Calculated properties

## Hf2ZrS6, isolated sheet, in-plane ε_xx = ε_yy = -0.75%
DFT-PBEsol results
calculated band gap: 1.0 eV

## trigonal SbB2N3 [P3m1]
WC results
calculated band gap: 0.0 eV

## trigonal Ga2AlN2Sb [P3m1]
DFT (r2SCAN) results
calculated band gap: 0.0 eV

## hexagonal ZnAl2GeO6 [P-6m2], under 4.5 GPa
DFT (LDA) results
calculated band gap: 0.0 eV

## WSSe, isolated sheet, in-plane ε_xx = ε_yy = -0.75%
MS2 results
calculated band gap: 1.9 eV

## Ba2Bi2Se5 [P-3m1]
hybrid DFT (HSE06) results
calculated band gap: 1.0 eV

## trigonal Ge2Y2Te5 [P-3m1]
hybrid DFT (HSE06) results
calculated band gap: 1.3 eV

## YGaAlN3 [Cm], +3% uniaxial strain along [100]
GW (G0W0 from PBE) results
calculated band gap: 3.5 eV

## monoclinic TaVO5 [Pm]
GW (G0W0 from PBE) results
calculated band gap: 2.1 eV

## monoclinic AlB2N3 [C2/m]
rVV10 results
calculated band gap: 2.8 eV

## rhombohedral Al3GaO6 [R3]
HSE06@PBE results
calculated band gap: 6.7 eV
measured: Al3GaO6 (alloy, R-3c): band gap 7.88 eV (film, XPS energy-loss onset)

## trigonal BePbSSe [P3m1]
HSE03 results
calculated band gap: 0.8 eV

## rhombohedral NaCrSe2 [R-3m]
DFT (r2SCAN) results
calculated band gap: 1.1 eV

## rhombohedral GeSi3 [R3m]
GW (G0W0 from PBE) results
calculated band gap: 1.0 eV

## rhombohedral Zr5Al2C3 [R-3m], under biaxial strain of +0.5% in the (0001) plane
DFT-PBEsol results
calculated band gap: 0.0 eV

## hexagonal zinc telluride (ZnTe) [P63mc]
GLLB-SC results
calculated band gap: 2.1 eV
measured: ZnTe (F-43m): band gap 2.26 eV (298 K)

## tetragonal HfTiN2 [P4/mmm], sheared by +3.6% between the [100] and [001] axes
DFT (r2SCAN) results
calculated band gap: 0.0 eV

## TiTaRuAl [Pmmm]
DFT (LDA) results
calculated band gap: 0.0 eV

## rhombohedral InAlSb2 [R3m], -2% axial strain in the [0001] direction
DFT-PBEsol results
calculated band gap: 0.3 eV

## TaMn2 Laves phase, under biaxial strain of +0.8% in the (0001) plane
DFT-PBEsol results
calculated band gap: 0.0 eV

## rhombohedral zinc dichloride (ZnCl2) [R-3m]
GW (G0W0 from PBE) results
calculated band gap: 6.3 eV

## trigonal lutetium trifluoride (LuF3) [P-3c1], +1.2% axial strain in the [0001] direction
HSE06@PBE results
calculated band gap: 10.7 eV

## orthorhombic Al2InN3 [Cmc21], under biaxial strain of +3% in the (001) plane
PW91 results
calculated band gap: 1.8 eV

## β-germanium(IV) nitride, under biaxial strain of +1% in the (0001) plane
DFT-PBE results
calculated band gap: 1.8 eV

## tetragonal HfTi3O8 [P-4m2]
DFT (r2SCAN) results
calculated band gap: 2.6 eV

## Mn3Ni3Sn2 [Pm], -1.2% uniaxial strain along [100]
DFT-PBE results
calculated band gap: 0.0 eV

## strontianite (strontium carbonate)
HSE06@PBE results
calculated band gap: 6.5 eV

## tetragonal PbSn2O3 [P4/nmm], +0.75% axial strain in the [001] direction
PBE0@PBE results
calculated band gap: 1.5 eV

## trigonal Mg3SeTe2 [P3m1]
GW (G0W0 from PBE) results
calculated band gap: 3.1 eV

## monoclinic In3AlGaP5 [Cm]
HSE06@PBE results
calculated band gap: 2.0 eV

## hexagonal AlBN2 [P-6m2]
revTPSS results
calculated band gap: 2.0 eV

## monoclinic W4S3Se5 [Pm], sheared by +2.4% between the [010] and [001] axes
GW (G0W0 from PBE) results
calculated band gap: 1.1 eV